DFT results

When GaAl₂Sb₃ (Imm2, #44) is calculated with r2SCAN meta-GGA (remark: without LO-TO splitting), the highest phonon wavenumber at q = 0 (without LO–TO splitting) is 316 1/cm.
When Mg₄ZrHfO₈ (C2/m, #12) is calculated with DFT (PBEsol), the avg. NN distance at the Hf site (6 neighbors) is 2.076 angstrom.
We ran PET-OMat-S+D3(BJ) (machine-learned potential) on gamma-indium monoselenide (R3m, #160) and found that its mean atomic volume is 29.3 Å³/atom.
When Ba₂SrTi₃O₉ (P3m1, #156) (under biaxial strain of -0.75% in the (001) plane) is calculated with DFT (PBE), the mean atomic volume is 13.0 Å³/atom.
We ran r2SCAN meta-GGA on ε-iron monosilicide (P2₁3, #198) (under biaxial strain of -1% in the (111) plane) and found that its calculated minimum direct band gap is 0.324 eV. In experiments on unstrained FeSi (cubic FeSi (B20), P213), the smallest direct gap is 0.07 eV (single crystal, 7 K, spectroscopic ellipsometry).
We ran DFT (PBE) on FePt₂NiSi₂ (R3̄m, #166) and found that its density of states N(E) averaged over approximately E_F ± 0.2 eV is 0.519 states/eV per atom, its spin polarization near the Fermi level is -33.95 % and its maximum atom-resolved spin moment is 2.880 μ_B.
We ran SCAN on Sc₂LaAlO₆ (R3, #146) (P = 12 GPa) and found that its calculated minimum direct band gap is 4.922 eV.
When NiFe2 (Fm-3m) is calculated with vdW-DF-C09, the total magnetic moment per atom is 2.12 μ_B/atom.
We ran DFT (PBE) on cubic zirconium mononitride and found that its density of states N(E) averaged over approximately E_F ± 0.2 eV is 0.339 states/eV per atom, its average Fermi velocity is 10.06 10⁵ m/s, its modulus of rigidity (Hill average) is 150.8 GPa, its Hill-averaged Young's modulus is 376.7 GPa, its elastic modulus C11 is 533.9 GPa and its elastic modulus C12 is 108.4 GPa. Measurements on ZrN (Fm-3m) find a shear modulus of 160 GPa, a Young's modulus of 510 GPa (fcc), a C11 of 471 GPa (295 K, neutron scattering) and a C12 of 88 GPa (rock salt).
We ran PET-OMat-S (machine-learned potential) on NbW₂MoSi₈ (Cmmm, #65) (under biaxial strain of +3% in the (100) plane) and found that its ΔE vs. the undeformed cell is 36.94 meV per atom and its mean in-plane stress (negative in compression) is 13.18 GPa.
When In₃PAsSb (P3m1, #156) is calculated with PBE0, the calculated band gap E_g is 0.44 eV.
We ran MACE-MPA-0 (machine-learned potential) on CoPd₂NiGe₄ (Pm, #6) (under biaxial strain of -1% in the (001) plane) and found that its ΔE vs. the undeformed cell is 1.644 meV per atom and its mean in-plane stress (negative in compression) is -1.787 GPa.
When PbCdS₂ (P3m1, #156) (P = 3 GPa) is calculated with r2SCAN meta-GGA, the calculated band gap E_g is 1.26 eV.
We ran DFT (PBE) on Re3Fe3Ni2 (Amm2) (on the lattice of Re3Fe3Pt2) and found that its total magnetic moment per atom is 0.76 μ_B/atom.
We ran DFT-LDA on Ga₂AlP₃ (Imm2, #44) and found that its mean atomic volume is 20.0 Å³/atom.
We ran r2SCAN meta-GGA on Mg₃Cd₃Zn₂O₈ (Pmm2, #25) (+3% (001) biaxial strain, out-of-plane dimension fixed) and found that its conduction-band effective mass is 0.22 mₑ.
When iron arsenide (P6₃/mmc, #194) (P63/mmc symmetry prior to optimization) is calculated with DFT (PBEsol), the mean atomic volume is 13.5 Å³/atom. Measurements on FeAs (Pnma) find a volume of 13.81 Å³/atom (diffraction).
When alpha-boron (-2.4% (101̄0) biaxial strain, out-of-plane dimension fixed) is calculated with DFT-LDA, the calculated band gap E_g is 1.23 eV. In the lab, unstrained B (phase not stated) shows a band gap of 1.55 eV (298 K).
When lead diiodide (P4₂/mnm, #136) is calculated with DFT (PBE), the relative permittivity ε_r (electronic contribution, averaged over directions) is 6.256 and the directionally averaged long-wavelength refractive index is 2.501. As measured, PbI2 (P-3m1) has an electronic permittivity of 5.9 (along c, infrared reflectivity) and a refractive index of 2.7.
When rock-salt barium selenide (under biaxial strain of +0.75% in the (001) plane) is calculated with HSE06@PBE, the calculated band gap E_g is 2.73 eV. As measured, unstrained BaSe (Fm-3m) has a band gap of 3.6 eV.
When Fe₂RuNi (R3̄m, #166) (constrained to the Fe₂CoNi lattice) is calculated with vdW-DF-cx, the total magnetic moment per atom is 0.85 μ_B/atom.
When Sr₂HfGeO₆ (Fm3̄m, #225) (constrained to the Sr₂HfSnO₆ lattice) is calculated with DFT (PBEsol), the conduction-band effective mass is 0.34 mₑ.
When BaCdAsF (P4/nmm, #129) is calculated with DFT (PBEsol), the mean atomic volume is 22.6 Å³/atom.
When In₂Ga₃P₂As₃ (Imm2, #44) (P = 1 GPa) is calculated with r2SCAN meta-GGA, the conduction-band effective mass is 0.07 mₑ.
When bcc iron (under biaxial strain of -3% in the (001) plane) is calculated with DFT (PBE), the total magnetic moment per atom is 2.15 μ_B/atom. Experimentally, unstrained Fe (Im-3m) has a saturation moment per atom of 2.216 μB (extrapolated to 0 K).
We ran PBE+D3(BJ) on antimony(III) selenide (Pnma, #62) (uniaxial strain ε = -1.5% along [010]) and found that its length of lattice vector a is 11.73 angstrom, its lattice constant b is 3.928 angstrom, its c is 11.39 angstrom, its calculated density is 6.083 g cm⁻³, its average nearest-neighbor distance is 2.687 angstrom and its shortest Sb–neighbor distance in the first coordination shell is 2.641 angstrom. Experiment gives Sb2Se3 (Pnma) a = 11.788, b = 3.979, c = 11.635 Å (300 K, powder XRD, on the paper's own axes). Experiment gives unstrained Sb2Se3 (orthorhombic, Pnma) a density of 5.81 g/cm³ (298 K).
When Y6InAlN8 (P-42m) is calculated with DFT-LDA, the calculated minimum direct band gap is 0.623 eV.
When Pb₇S₄Se₃ (R3̄m, #166) (ordered R3̄m structure with 14% unlike-atom pairs) is calculated with DFT (PBE), the relative energy vs. the R3̄m ordering with 29% heteroatomic pairs is -0.046 meV per atom.
When TaPbSe₂ (P6̄m2, #187) is calculated with SevenNet-l3i5 (machine-learned potential) (remark: without LO-TO splitting), the highest phonon wavenumber at q = 0 (without LO–TO splitting) is 254 1/cm.
We ran MACE-MPA-0 (machine-learned potential) on CrNbC₂ (P6̄m2, #187) and found that its modulus of rigidity (Hill average) is 112.1 GPa, its Hill-averaged Young's modulus is 299.6 GPa, its elastic modulus C11 is 425.9 GPa, its elastic modulus C12 is 218.3 GPa, its elastic modulus C13 is 233.6 GPa and its elastic modulus C33 is 533.5 GPa.
We ran DFT (PBE) on ordered Hg₀.₅Zn₀.₅S (P3m1, #156) and found that its calculated density is 5.858 g cm⁻³, its average nearest-neighbor distance is 2.418 angstrom, its length of lattice vector a is 4.019 angstrom, its c is 6.688 angstrom and its avg. NN distance at the S site (4 neighbors) is 2.482 angstrom.
When Mo₄GaTe₈ (F4̄3m, #216) is calculated with DFT (PBE), the length of lattice vector a is 10.98 angstrom, the calculated density is 7.399 g cm⁻³, the average nearest-neighbor distance is 2.647 angstrom, the shortest Mo–neighbor distance in the first coordination shell is 2.649 angstrom and the longest Mo–neighbour distance in the first coordination sphere is 3.055 angstrom.